With GGA-PBE, we obtain for CdHgSnTe<sub>4</sub> in I-4, No. 82 (remark: without LO-TO splitting) a highest phonon wavenumber at q = 0 (without LO–TO splitting) of 179 cm^-1.
Calculations on AuGaH<sub>6</sub>Rb<sub>2</sub> in Fm-3m, No. 225 with GGA-PBEsol yield a volume of 13 Å^3/atom.
Calculations on AlZr<sub>3</sub> in Pm-3n, No. 223 with PET-OMAD-S (machine-learned potential) yield a longitudinal sound speed in the polycrystalline material of 4.875 km/s, a polycrystalline transverse sound velocity of 2.520 km/s and a θ<sub>D</sub> from elastic constants of 306.6 K.
Calculations on Ti2RuNiSi2 in P21/m with WC yield an average DOS within approximately ±0.4 eV of the Fermi level of 0.708 states/eV per atom.
With r²SCAN+D4, we obtain for FH<sub>4</sub>N in P6<sub>3</sub>mc, No. 186 a volume of 10 Å^3/atom. In experiments on it, the volume is 10.17 Å³/atom (diffraction).
Calculations on Co<sub>7</sub>LiO<sub>8</sub> in R-3m, No. 166 with PW91 yield a magnetization M of 0.2 Bohr magnetons per atom.
With LDA, we obtain for C<sub>3</sub>Ge<sub>3</sub>PbSi<sub>5</sub> in Cm, No. 8 an average DOS within approximately ±0.4 eV of the Fermi level of 0.188 states/eV per atom.
Calculations on ordered Ga<sub>0.5</sub>Al<sub>0.5</sub>N in P3m1, No. 156 (uniaxial [11-20] strain of +2%, laterally clamped) with GGA-PBEsol yield a static dielectric constant of 10.
With GGA-PBEsol, we obtain for AlAs<sub>3</sub>Mn<sub>2</sub> in P-6m2, No. 187 (fixed Sc<sub>2</sub>AlAs<sub>3</sub> cell) a magnetization M of 1.2 Bohr magnetons per atom.
With GGA-PBE, we obtain for Li6PAs in P-6m2 a directionally averaged hole effective mass (harmonic mean) of 0.519 mₑ.
With GFN1-xTB (tight binding), we obtain for C<sub>5</sub>Ti<sub>4</sub>V in R-3m, No. 166 a lowest zone-center optical phonon frequency (negative if imaginary) of 121.3 cm^-1.
With LAK, we obtain for D023 MnPd<sub>3</sub> an average DOS within approximately ±0.2 eV of the Fermi level of 0.602 states/eV per atom, a near-E<sub>F</sub> spin polarization of -52.54 % and a largest local magnetic moment (spin contribution) of 4.199 Bohr magnetons. As measured, it has an ordered moment of 4.1 μB (tetragonal, for Mn, 77 K).
With GGA-PBE, we obtain for Hf3Ni7C2 in P63/mmc a formation energy from the elements of -0.2 eV/atom.
With PBE0@PBE, we obtain for C<sub>3</sub>PbSi<sub>2</sub> in Imm2, No. 44 a calculated minimum direct band gap of 2.182 eV.
With Stillinger-Weber (force field), we obtain for Cd<sub>4</sub>S<sub>2</sub>SeTe in P3m1, No. 156 an elastic modulus C<sub>44</sub> of 28.79 GPa, a Poisson's ratio from the Hill-averaged bulk and shear moduli of 0.260, a longitudinal sound speed in the polycrystalline material of 4.156 km/s, a polycrystalline transverse sound velocity of 2.367 km/s and a θ<sub>D</sub> from elastic constants of 259.1 K.
With r²SCAN, we obtain for AlLaO<sub>6</sub>PbTi in P4<sub>2</sub>/mmc, No. 131 (-3% (001) biaxial strain) (remark: doubtful) an electron effective mass of 1.38 mₑ.